Zr4CoGa (P4/mcc) was studied in DFT (r2SCAN), where its net magnetic moment μ equals 0.00 μB/atom.
PbSn(PO4)2 (P21/c) was studied in r²SCAN+rVV10, where its net magnetic moment μ equals 0.00 μB/atom.
Within r²SCAN+U, YNiF5 (C2/c) is found to have a net magnetic moment μ of 0.00 μB/atom.
TaNi12In2Te2 (I4mm) was studied in DFT (r2SCAN), where its net magnetic moment μ equals 0.00 μB/atom.
BiVWO7 (P21) was studied in r²SCAN+rVV10, where its net magnetic moment μ equals 0.00 μB/atom.
LiIn5Se8 (P4332) was studied in r²SCAN+rVV10, where its net magnetic moment μ equals 0.00 μB/atom.
PdCd4 (I4/m) was studied in r²SCAN+rVV10, where its net magnetic moment μ equals 0.00 μB/atom.
Within DFT (r2SCAN), KPt2Ge5 (I4/mcm) is found to have a net magnetic moment μ of 0.00 μB/atom.
Ag2MoO4 (Cmcm) was studied in r²SCAN+rVV10, where its net magnetic moment μ equals 0.00 μB/atom.
Within DFT (PBEsol), C15 HfW2 is found to have a net magnetic moment μ of 0.00 μB/atom.
Ba35PtO36 (Amm2) was studied in r²SCAN0, where its net magnetic moment μ equals 0.00 μB/atom.
Within DFT (r2SCAN), Hf3TaC4 (R-3m) is found to have a net magnetic moment μ of 0.00 μB/atom.
Te20O41 (P1) was studied in DFT (r2SCAN), where its net magnetic moment μ equals 0.00 μB/atom.
Ni4Pt5 (C2/m) was studied in DFT (r2SCAN), where its net magnetic moment μ equals 0.62 μB/atom.
KScS2 (R-3m) was studied in DFT (r2SCAN), where its net magnetic moment μ equals 0.00 μB/atom.
5H polytype of BaIrO3 was studied in DFT (r2SCAN), where its net magnetic moment μ equals 0.20 μB/atom. As measured, BaIrO3 (9-layer polytype, C2/m) has a saturation moment per atom of 0.006 μB (5 K, magnetisation).
Within r²SCANh, Ba23SnN8F24 (Cm) is found to have a net magnetic moment μ of 0.00 μB/atom.
Within r²SCAN+rVV10, Sn3Sb2Te3 (R3m) is found to have a net magnetic moment μ of 0.00 μB/atom.
MgAuIn (F-43m) was studied in DFT (PBEsol), where its net magnetic moment μ equals 0.00 μB/atom.
Within r²SCAN+rVV10, YBi2O4Cl (P4/mmm) is found to have a net magnetic moment μ of 0.00 μB/atom.
Tl3Sc(AsO4)4 (C2/m) was studied in r²SCAN+rVV10, where its net magnetic moment μ equals 0.00 μB/atom.
Aurivillius-phase Bi2W2O9 (Pbcn) was studied in DFT (r2SCAN), where its net magnetic moment μ equals 0.00 μB/atom.
CuPdSi2O6 (Pmna) was studied in r²SCAN+U+rVV10, where its net magnetic moment μ equals 0.00 μB/atom.
Within hybrid DFT (HSE06), Sc2GeO5 (C2/c) is found to have a net magnetic moment μ of 0.00 μB/atom.
Within DFT (r2SCAN), MgTa2N4 (Cmcm) is found to have a net magnetic moment μ of 0.00 μB/atom.
Hf16Ti6IrNbO48 (Cmmm) was studied in r²SCANh, where its net magnetic moment μ equals 0.00 μB/atom.
Hf2TiO6 (C2/c) was studied in r²SCAN+U, where its net magnetic moment μ equals 0.00 μB/atom.
zircon-type ScAsO4 (I41/amd) was studied in r²SCAN0, where its net magnetic moment μ equals 0.00 μB/atom.
Within DFT (r2SCAN), Ti4Pd20AgAu11In4 (P4/mmm) (remark: the magnetic order is undecided) is found to have a net magnetic moment μ of 0.00 μB/atom.
Within DFT (r2SCAN), Hf2ZrPbB5 (P-6m2) is found to have a net magnetic moment μ of 0.00 μB/atom.
La3AsS3 (P213) was studied in DFT (r2SCAN), where its net magnetic moment μ equals 0.00 μB/atom.
Within DFT (r2SCAN), Zn29PdO30 (Cm) is found to have a net magnetic moment μ of 0.00 μB/atom.